We ran vdW-DF2 on wurtzite indium(III) arsenide [P63mc] (-1.6% uniaxial strain along [0001]) (remark: without LO-TO splitting) and found that its ω_max(Γ) is 185 1/cm. In experiments on InAs (P63mc), the highest zone-centre phonon is 217.2 cm⁻¹ (nanostructure, 78 K, Raman scattering).
We ran DFT (PBEsol) on MgCd2Se3 [Cmc21] (+2% biaxial strain in the (001) plane) (remark: without LO-TO splitting) and found that its ω_max(Γ) is 264 1/cm.